PtSi (Fm$\bar{3}$m) by DFT-PBEsol => volume 15.6 Å3/atom; vs experiment: PtSi (Pnma): volume 14.95 Å³/atom (diffraction)
HfSiO$_{4}$ (P2) by PET-MAD-S 1.6 (machine-learned potential) => volume 16.5 Å3/atom; vs experiment: HfSiO4 (I41/amd): volume 10.73 Å³/atom (diffraction)
Cd5Sn (R32), -1% biaxial strain in the (0001) plane by DFT-PBE => volume 23.4 Å3/atom
GeSi4 (R3m), -2.25% uniaxial strain along [11-20] by Tersoff (force field) => volume 20.3 Å3/atom